| compound | symmetry | case | functional | result | measured |
|---|---|---|---|---|---|
| davemaoite (CaSiO<sub>3</sub>) | Pm-3m | uniaxial strain ε = -1.5% along [001] | LDA (VWN) | electron effective mass m* 0.40 m_0 | - |
| cubic Li<sub>2</sub>ZnSn | F-43m | - | SevenNet-0 (machine-learned potential) | speed of sound (longitudinal, polycrystalline) 3.192 km s⁻¹; v<sub>t</sub> (polycrystal) 1.119 km s⁻¹; Debye temperature Θ<sub>D</sub> from the average sound velocity 146.2 K | - |
| tetragonal VMoPd<sub>8</sub> | P4/m | keeping the VMoNi<sub>8</sub> lattice | DFT-r2SCAN | B<sub>0</sub> 730 GPa | - |
| cubic Na<sub>3</sub>SbSe<sub>4</sub> | I-43m | - | SevenNet-l3i5+D3(BJ) (machine-learned potential) | mean atomic volume 24.3 Å³/atom | volume = 26.38 Å³/atom (diffraction) |
| monoclinic W<sub>4</sub>S<sub>3</sub>Se<sub>5</sub> | Pm | (001)-plane biaxial strain: +0.8% | MS2 | harmonic average of the effective mass of holes over crystal directions 0.752 m_0 | - |
| orthorhombic MnCoNi<sub>6</sub> | Pmm2 | - | DFT-PBEsol | formation enthalpy -0.02 eV atom⁻¹ | - |
| tetragonal ScHfCoZn | P4mm | NM calculation | DFT-r2SCAN | average DOS within approximately ±0.4 eV of the Fermi level 0.698 states/eV per atom | - |
| orthorhombic Ag<sub>2</sub>CuAl<sub>5</sub> | Cmmm | under biaxial strain of -2.25% in the (010) plane, other dimensions fixed | DFT-r2SCAN | average DOS within approximately ±0.2 eV of the Fermi level 0.325 states/eV per atom; average in-plane stress (tensile positive) -6.635 GPa | - |